## lutetium orthovanadate (C2/c, #15), substitutional rhodium impurity at the vanadium site, substituted fraction x = 1/4
B3PW91 results
theoretical largest eigenvalue gap in the neighborhood of the Fermi level: 2.194 eV
theoretical HOMO-LUMO energy gap ΔEHL: 2.194 eV
experiment: undoped LuVO4 (I41/amd): band gap = 3.87 eV (luminescence excitation spectra)

## Na₂SnBr₄ (sodium tin bromide) (Cmmm, #65), neutral vacant bromine site (5-fold site), 28-atom supercell
HSE06 results
theoretical largest eigenvalue gap in the neighborhood of the Fermi level: 1.674 eV
theoretical HOMO-LUMO energy gap ΔEHL: 1.517 eV
total magnetization of the cell: 1 Bohr magnetons
max. atomic spin moment ms: 0.389 Bohr magnetons

## Ga₇AlP₈ (gallium aluminum phosphide) (Cm, #8)
HSE06 results
theoretical largest eigenvalue gap in the neighborhood of the Fermi level: 1.409 eV
theoretical HOMO-LUMO energy gap ΔEHL: 1.409 eV

## Al₈AsP₇ (Amm2, #38), neutral vacant phosphorus site (site 2 of 5), 32-atom supercell
DSH results
remark: doubtful
theoretical largest eigenvalue gap in the neighborhood of the Fermi level: 1.115 eV
total magnetization of the cell: 1 Bohr magnetons

## Li₂YScSe₄ (lithium yttrium scandium selenide) (P2/m, #10)
HSE06 results
theoretical largest eigenvalue gap in the neighborhood of the Fermi level: 2.202 eV
theoretical HOMO-LUMO energy gap ΔEHL: 2.202 eV

## BeS₃Se₃Zn₅ (Cm, #8)
PBEsol+D3 results
theoretical largest eigenvalue gap in the neighborhood of the Fermi level: 1.667 eV
theoretical HOMO-LUMO energy gap ΔEHL: 1.667 eV

## Ni2GeO4 (Fd-3m), Cr substituting for Ni, 1 in 8
HISS results
remark: doubtful
theoretical largest eigenvalue gap in the neighborhood of the Fermi level: 1.504 eV

## Cs₂Sn₂O₃ (cesium tin oxide) (R3̄m, #166), neutral vacant tin site, 28-atom supercell
HSE06 results
theoretical largest eigenvalue gap in the neighborhood of the Fermi level: 2.162 eV
theoretical HOMO-LUMO energy gap ΔEHL: 0.000 eV

## HIOSr (P6₃mc, #186)
DD-RSH-CAM results
theoretical largest eigenvalue gap in the neighborhood of the Fermi level: 5.896 eV
theoretical HOMO-LUMO energy gap ΔEHL: 5.896 eV

## Ag₂GeIn₂Se₆ (Cc, #9), neutral vacant silver site (site 1 of 2), 44-atom supercell
PBEsol results
theoretical largest eigenvalue gap in the neighborhood of the Fermi level: 0.502 eV
theoretical HOMO-LUMO energy gap ΔEHL: 0.000 eV
experiment: undoped Ag2GeIn2Se6 (Cc): band gap = 1.62 eV (100 K, optical absorption edge)

## chalcopyrite magnesium silicon phosphide, substitutional niobium impurity at the silicon site, substituted fraction x = 1/10
DD-RSH-CAM results
remark: doubtful
theoretical largest eigenvalue gap in the neighborhood of the Fermi level: 1.534 eV
experiment: undoped MgSiP2 (chalcopyrite, I-42d): band gap = 2.03 eV (298 K, pseudodirect, E perpendicular to c, photoconductivity)

## Cd5HgS4Se2 (P3m1), neutral Se interstitial, 36-atom cell
DSH results
theoretical largest eigenvalue gap in the neighborhood of the Fermi level: 1.428 eV
theoretical HOMO-LUMO energy gap ΔEHL: 1.428 eV

## monoclinic scandia, substitutional iron impurity at the scandium site (site 3 of 3), substituted fraction x = 1/12
HSE06 results
theoretical largest eigenvalue gap in the neighborhood of the Fermi level: 3.795 eV
theoretical HOMO-LUMO energy gap ΔEHL: 3.795 eV
total magnetization of the cell: 5 Bohr magnetons
max. atomic spin moment ms: 4.102 Bohr magnetons
experiment: undoped Sc2O3 (Ia-3): band gap = 5.7 eV

## silicon diphosphide, 2D sheet
HISS results
theoretical largest eigenvalue gap in the neighborhood of the Fermi level: 2.646 eV
theoretical HOMO-LUMO energy gap ΔEHL: 2.646 eV

## CsCuZnSe₂ (cesium copper zinc selenide) (Cmme, #67), substitutional sulfur impurity at the selenium site, with 12.5% sulfur
HSE06 results
theoretical largest eigenvalue gap in the neighborhood of the Fermi level: 3.064 eV
theoretical HOMO-LUMO energy gap ΔEHL: 3.064 eV

## lutetium orthophosphate (I4₁/a, #88), neutral lithium interstitial, 24-atom supercell
DD-RSH-CAM results
theoretical largest eigenvalue gap in the neighborhood of the Fermi level: 8.448 eV
theoretical HOMO-LUMO energy gap ΔEHL: 0.936 eV
total magnetization of the cell: 1 Bohr magnetons
max. atomic spin moment ms: 0.164 Bohr magnetons
experiment: undoped LuPO4 (I41/amd): optical gap = 8.6 eV (host exciton creation energy)

## MgAl₂Se₄ (magnesium aluminum selenide) (I4̄2m, #121), substitutional antimony impurity at the selenium site, substituted fraction x = 1/20
PBEsol results
remark: doubtful
theoretical largest eigenvalue gap in the neighborhood of the Fermi level: 0.726 eV

## Cu₂HfSSe₂ (P1̄, #2)
r2SCAN50 results
theoretical largest eigenvalue gap in the neighborhood of the Fermi level: 3.851 eV
theoretical HOMO-LUMO energy gap ΔEHL: 3.851 eV

## As₄BeMgSi₂ (I4̄, #82)
CAM-B3LYP results
theoretical largest eigenvalue gap in the neighborhood of the Fermi level: 4.485 eV
theoretical HOMO-LUMO energy gap ΔEHL: 4.485 eV

## PS₃Sr (P2₁/c, #14), substitutional tin impurity at the phosphorus site, with 25% tin
AM05 results
theoretical largest eigenvalue gap in the neighborhood of the Fermi level: 2.424 eV
theoretical HOMO-LUMO energy gap ΔEHL: 0.053 eV

## Cd₂HgZn₃Se₆ (cadmium mercury zinc selenide) (P3m1, #156)
HSE06 results
theoretical largest eigenvalue gap in the neighborhood of the Fermi level: 1.134 eV
theoretical HOMO-LUMO energy gap ΔEHL: 1.134 eV

## RbAuI4O12 (P1)
PBEsol results
remark: doubtful: it relaxed to a cell whose proportions differ from the given one's by over 8%
theoretical largest eigenvalue gap in the neighborhood of the Fermi level: 2.333 eV
theoretical HOMO-LUMO energy gap ΔEHL: 2.333 eV
experiment: RbAuI4O12 (C2): band gap = 2.5 eV

## CaIrO3-type magnesium metasilicate
DD-RSH-CAM results
theoretical largest eigenvalue gap in the neighborhood of the Fermi level: 8.922 eV
theoretical HOMO-LUMO energy gap ΔEHL: 8.922 eV
experiment: MgSiO3 (enstatite, Pbca): band gap = 8.8 eV (300 K, normal-incidence specular reflectance)

## orthorhombic lanthanum gallate, substitutional niobium impurity at the lanthanum site, substituted fraction x = 1/8
HISS results
remark: doubtful
theoretical largest eigenvalue gap in the neighborhood of the Fermi level: 3.005 eV
experiment: undoped LaGaO3 (Pnma): band gap = 4.4 eV

## Al₃Ga₃P₅Sb (Cm, #8)
HSE06 results
theoretical largest eigenvalue gap in the neighborhood of the Fermi level: 1.380 eV
theoretical HOMO-LUMO energy gap ΔEHL: 1.380 eV

## YBiO₄ (yttrium bismuth oxide) (P2/c, #13), substitutional sulfur impurity at the oxygen site (next to 1 Bi and 2 Y), substituted fraction x = 1/16
HSE06 results
remark: doubtful: the cells may differ in a second way, such as a distortion that only some of them made, so their differences needn't come from the stated change
theoretical largest eigenvalue gap in the neighborhood of the Fermi level: 2.522 eV
theoretical HOMO-LUMO energy gap ΔEHL: 1.629 eV

## stannite Cu₂HgSe₄Sn, substitutional vanadium impurity at the tin site, substituted fraction x = 1/5
HSE06 results
theoretical largest eigenvalue gap in the neighborhood of the Fermi level: 0.517 eV
theoretical HOMO-LUMO energy gap ΔEHL: 0.517 eV
total magnetization of the cell: 1 Bohr magnetons
max. atomic spin moment ms: 1.484 Bohr magnetons
experiment: undoped Cu2HgSe4Sn (tetragonal, I-42m): band gap = 0.17 eV

## Al₂Ga₂P₃Sb (C2, #5), neutral antisite antimony on the aluminum sublattice, 32-atom supercell
sX-LDA results
theoretical largest eigenvalue gap in the neighborhood of the Fermi level: 0.319 eV
theoretical HOMO-LUMO energy gap ΔEHL: 0.214 eV

## magnesium aluminum oxide (Cmcm, #63), substitutional arsenic impurity at the oxygen site (next to 4 Al), substituted fraction x = 1/40
PBEsol results
theoretical largest eigenvalue gap in the neighborhood of the Fermi level: 2.321 eV
theoretical HOMO-LUMO energy gap ΔEHL: 0.764 eV

## BiBr₆CsGe (P312, #149), substitutional antimony impurity at the bismuth site, with 25% antimony
DD-RSH-CAM results
theoretical largest eigenvalue gap in the neighborhood of the Fermi level: 4.691 eV
theoretical HOMO-LUMO energy gap ΔEHL: 4.691 eV

## SrTa₄O₁₁ (strontium tantalum oxide) (P6₃22, #182), substitutional sulfur impurity at the oxygen site (site 2 of 3), substituted fraction x = 1/22
HSE06 results
theoretical largest eigenvalue gap in the neighborhood of the Fermi level: 3.918 eV
theoretical HOMO-LUMO energy gap ΔEHL: 3.918 eV

## Ge₇Si₄Sn₃ (R3, #146), substitutional carbon impurity at the germanium site (site 2 of 3), substituted fraction x = 1/14
r2SCAN results
theoretical largest eigenvalue gap in the neighborhood of the Fermi level: 0.384 eV
theoretical HOMO-LUMO energy gap ΔEHL: 0.384 eV